First-principles data

crystal, symmetry, system, theory, remark, result, expt.
rhombohedral MgFeO2, "R-3m, No. 166", "(11-20) slab, 7.4 Å thick film", DFT (PBEsol), -, density of states within about 0.2 eV of the Fermi energy 0.360 states/eV per atom; spin polarization near the Fermi level -96.34 %; largest local magnetic moment (spin contribution) 3.613 Bohr magnetons, -
monoclinic FePS3 (iron phosphorus trisulfide), "C2/m, No. 12", "nanosheet, 2L", DFT-LDA, -, magnetic moment per atom 0.72 Bohr magnetons per atom, -
monoclinic Mn2Fe3, "C2/m, No. 12", "(001) slab, 4.4 Å thick film", DFT (PBEsol), -, magnetic moment per atom 2.50 Bohr magnetons per atom, -
HfSnO4, Cmmm, "neutral O vacancy (next to 1 Hf and 2 Sn), 24-atom cell, from the pure elements", DFT (PBE), -, defect formation enthalpy ΔHf 4.20 eV, -
3R graphite (carbon), -, "nanosheet, 1L nanosheet", DFT (PBE), doubtful, E_vac − EF 4.24 eV, "C (bilayer graphene on H-terminated SiC, P63/mmc): work function 4.92 eV (few layers, 2 layers, frequency-modulated Kelvin probe force microscopy)"
demicheleite-(I) (bismuth sulfoiodide), "Pnma, No. 62", "selenium substitutional on iodine, 1 out of 8", rev-vdW-DF2, -, net spin magnetization integrated over the cell 0.998 Bohr magnetons; largest local magnetic moment (spin contribution) 0.400 Bohr magnetons, -
hexagonal InGa2N3, "P63mc, No. 186", "arsenic substitutional on nitrogen (next to 1 Ga and 3 In), 1 out of 18", TPSS, -, theoretical energy separation between the highest filled and lowest empty states 0.000 eV, -
trigonal HfSSe, "P3m1, No. 156", "nanosheet, 3L", HSE06@PBE, doubtful, CBM depth below vacuum 4.79 eV, -
hexagonal ordered Ta0.5Nb0.5N, "P-6m2, No. 187", -, optB88-vdW, -, density of states within about 0.2 eV of the Fermi energy 0.191 states/eV per atom; average vF 4.230 10⁵ m/s, -
monoclinic ordered Ga0.5Al1.5BAs2P, "Cm, No. 8", -, DFT (PBE), -, mean atomic volume 19.1 Å3/atom, -
tetragonal MoFeCuMg, "P4mm, No. 99", "(110) slab, 5.6 Å thick film", DFT (PBEsol), -, surface energy γ 1.89 J/m^2, -
trigonal Zn3Si2GeP6, "P31m, No. 157", -, DFT (PBEsol), -, E_f -0.16 eV per atom, -